First-principles data

## BSb [P42/mnm], +1.2% shear strain between [110] and [001]
PBEsol results
harmonic average of the effective mass of holes over crystal directions: 0.285 m_e
total energy per atom referenced to zero strain: 0.573 meV atom⁻¹
shear stress σs: 0.873 GPa

## CClN [I4mm], at 3 GPa
PET-OMat-S+D3(BJ) (machine-learned potential) results
mean atomic volume: 18 Å³/atom
measured: CClN (Pmmn) at ambient pressure: volume = 21.63 Å³/atom (diffraction)

## InB2 [P6/mmm]
r²SCAN results
incompressibility: 122 GPa

## PuFe3B2 [P6/mmm]
AM05 results
remark: doubtful
formation energy from the elements: -0.4 eV/atom